First-principles data

Crystal & Space group & System & Theory & Remark & Result & lab value \\
\hline
VSn & I4/mmm & - & SG4 & - & V/N 18.6 Å3/atom & - \\
D022 Pd3In & - & - & AM05 & - & V/N 15.6 Å3/atom & - \\
Cu3NbSe2Te2 & Cmm2 & - & PBEsol & - & formation energy per atom -0.37 eV atom⁻¹ & - \\
VRu2Zn & P4/mmm & at a pressure of 8 GPa & vdW-DF3-opt2 & - & N(E) within ~0.2 eV of EF 0.657 states/eV per atom; mean magnitude of the group velocity on the Fermi surface 3.602 10⁵ m/s & - \\
CdBe4S2Se3 & Imm2 & - & PBEsol & - & wavenumber of the lowest-lying optical phonon at the Brillouin zone centre (negative if imaginary) 48.73 cm⁻¹ & - \\
NiAg2Zn3 & P4/mmm & - & SevenNet-0 (machine-learned potential) & without LO-TO splitting & highest-frequency Γ mode without LO–TO splitting 189 cm⁻¹ & - \\
Fe8Co2InSn & I4/mmm & - & PBEsol & - & formation energy per atom 0.10 eV atom⁻¹ & - \\
NaGeAs & R3m & on the lattice of NaGeP & r²SCAN & - & average nearest-neighbor distance ⟨dNN⟩ 2.634 angstrom; mean bond length between the As site and its 3 nearest neighbours 2.449 angstrom & - \\
xenotime YPO4 & I41/amd & - & WC & - & theoretical energy gap 5.68 eV & optical gap = 8.55 eV (powder, 7 K, exciton peak in VUV luminescence excitation spectrum) \\
VCrB & Ima2 & - & PET-OMat-S (machine-learned potential) & - & formation energy per atom -0.47 eV atom⁻¹ & - \\
Mg2Ni4AsP3 & Amm2 & [100]–[001] shear strain: +1.8% & LDA & - & N(E) within ~0.2 eV of EF 0.418 states/eV per atom; total energy per atom referenced to zero strain 0.423 meV/atom; shear stress component 0.565 GPa & - \\
HfVAl6 & P4/mmm & - & HSE06 & without LO-TO splitting & highest-frequency Γ mode without LO–TO splitting 364 cm⁻¹ & - \\